Calculated properties

We ran DFT-r2SCAN on the (110) surface of Ca2Ru3O8 in C2/m (14.9 Å film) and found that its average nearest-neighbor distance is 2.001 Å, its z_max − z_min of the slab's atomic positions is 14.14 Å and its separation of the closest pair of atoms is 1.760 Å. When CaClI5RbV in P1 is calculated with DFT-r2SCAN, the atomic volume is 42 Å³/atom. When a neutral Pd-on-Cu antisite defect (PdCu) (site 2 of 3) in Cu4PdSb3Sr2 in P-4m2 (30-atom supercell, referenced to the pure elements) is calculated with PET-OMat-S (machine-learned potential), the defect formation enthalpy ΔHf is -0.7 eV. We ran DFT-HSE06 on substitutional Li on the Ni site (LiNi) in MnNi4Sc in F-43m (1-in-16 replacement) and found that its near-Fermi-level density of states (DOS, window half-width ≈ 0.4 eV) is 0.421 states/eV per atom, its spin polarization ratio near the Fermi energy is -32.92 %, its total spin magnetic moment of the cell is 22.34 μ_B and its maximum spin magnetic moment on a single atom is 4.324 μ_B. We ran DFT (LDA) on substitutional S on the Br site (SBr) in Br2IZr in Cmcm (1-in-16 replacement) and found that its near-Fermi-level density of states (DOS, window half-width ≈ 0.4 eV) is 0.420 states/eV per atom. We ran DFT-PBEsol on a (100)-oriented RuTa4 surface in I4/m (d_slab = 10.8 Å) and found that its near-Fermi-level density of states (DOS, window half-width ≈ 0.2 eV) is 0.729 states/eV per atom. When Cd4FeOSe3Te in P1 is calculated with DFT-r2SCAN (remark: doubtful: the run may have ended in a false, metastable or unconverged electronic or spin state), the computed band-gap energy is 0.0 eV. We ran DFT-r2SCAN on a neutral vacant B site (VB) (site 2 of 2) in B2Bi2Rh6Sn3 in P-62m (26-atom supercell, referenced to the pure elements) and found that its defect formation enthalpy ΔHf is 1.6 eV. When beta-CO2Rb is calculated with r²SCAN+D3(BJ), the atomic volume is 16 Å³/atom. Experiment gives it a volume of 16.09 Å³/atom (diffraction). We ran DFT-PBEsol on BaGa4Pd2Pt in R-3m and found that its near-Fermi-level density of states (DOS, window half-width ≈ 0.4 eV) is 0.384 states/eV per atom. We ran rVV10 on substitutional Sb on the Se site (SbSe) in IrPS3Se in P-1 (1-in-6 replacement) and found that its computed largest energy gap near the Fermi level is 0.812 eV and its computed E_gap (HOMO-LUMO) is 0.000 eV. We ran PET-OMAD-S (machine-learned potential) on AgCuGeS3 in P1 and found that its bulk modulus B0 is 71 GPa. We ran DFT-PBEsol on a neutral He interstitial (He(i)) in Co3MgMnO8 in C2 (26-atom supercell, referenced to the pure elements) and found that its defect formation enthalpy ΔHf is 0.8 eV. We ran DFT-r2SCAN on a (11-20)-oriented ordered In0.25Ga0.75P0.75Sb0.25 surface in P3m1 (d_slab = 10.1 Å) and found that its electron affinity is 3.8 eV. When substitutional Ta on the In site (TaIn) in 2H-indium monoarsenide (12.5% Ta-doped) is calculated with SCAN, the total spin magnetic moment of the cell is 1.969 μ_B and the maximum spin magnetic moment on a single atom is 1.103 μ_B. We ran BLYP on substitutional P on the O site (PO) (next to 1 Mg and 2 Mo) in wolframite-type magnesium molybdate (12.5% P-doped) and found that its total spin magnetic moment of the cell is 1 μ_B and its maximum spin magnetic moment on a single atom is 0.639 μ_B.